When MgZn4O5 [Immm] is calculated with DFT-LDA, the calculated lowest direct bandgap is 1.339 eV. As measured, Zn0.8Mg0.2O (alloy, Fm-3m) has a smallest direct gap of 4.73 eV (film, abstract says band gap).